DFT results

Formula & Space group & Method & Remark & Result & experimental value \\
\hline
BaFeF5 & C2/c, no. 15 & HSE06 & - & computed E_g (direct) 4.92 eV & - \\
Tl4TiSe4 & P2_1/c, no. 14 & HSE06 & - & computed E_g (direct) 2.66 eV; computed band gap including spin-orbit coupling 2.36 eV; computed minimum direct band gap with spin-orbit coupling 2.46 eV & - \\
Rb3La2NpSe6 & C2/m, no. 12 & HSE06 & - & computed E_g (direct) 2.33 eV & - \\
K3Ce2PrS6 & C2/m, no. 12 & HSE06 & 4f levels left out & computed E_g (direct) 2.92 eV & - \\
CsOsHBr6 & P-1, no. 2 & HSE06 & - & computed E_g (direct) 1.43 eV & - \\
orthorhombic BaNb2O6 & C222_1, no. 20 & HSE06 & - & computed E_g (direct) 4.50 eV; computed band gap including spin-orbit coupling 4.43 eV & band gap 3.77 eV (powder, diffuse reflectance), band gap 3.84 eV (powder, diffuse reflectance) \\
C8H8Br2O2 & P2_1/c, no. 14 & HSE06 & - & computed E_g (direct) 4.08 eV; computed band gap including spin-orbit coupling 4.08 eV & - \\
NaBC6H3F5 & P21 & HSE06 & - & computed E_g (direct) 5.04 eV; computed band gap including spin-orbit coupling 4.99 eV & - \\
Ac2HgF8 & C2/m & HSE06 & - & computed E_g (direct) 5.76 eV; computed band gap including spin-orbit coupling 5.31 eV; computed minimum direct band gap with spin-orbit coupling 5.57 eV & - \\
Ca2SnVO6 & P2_1/c, no. 14 & r2SCAN+U & - & computed E_g (direct) 1.19 eV; computed band gap including spin-orbit coupling 1.16 eV & - \\
Ag3ZnF7 & Cm, no. 8 & HSE06 & - & computed E_g (direct) 1.64 eV & - \\
K3DyAs2S8 & C2/c, no. 15 & HSE06 & 4f levels left out & computed E_g (direct) 2.88 eV & - \\